DFT results

Crystal & Symmetry & System & expt. & Functional & Calculated smallest direct gap [eV] \\
\hline
trigonal elemental selenium & P3$_2$21, trigonal & -1.2% equibiaxial strain in (10$\bar{1}$0) & unstrained Se (P3221): smallest direct gap 1.95 eV (at an unstated temperature) & HSE06@PBE & 1.182 \\